DFT results

NiWO₄ in I4₁md, #109; r2SCAN+U; formation energy per atom: -1.88 eV atom⁻¹; vs measured: NiWO4 (P2/c): formation enthalpy -1127 kJ/mol
La₂SnO₄ in I4/mmm, #139; r2SCAN+rVV10; formation energy per atom: -2.85 eV atom⁻¹
CaIn₃Ge₄ in Pc, #7; r2SCAN; formation energy per atom: -0.19 eV atom⁻¹
Mn₃Ir₈PtB₄ in R3m, #160; r2SCAN; formation energy per atom: -0.34 eV atom⁻¹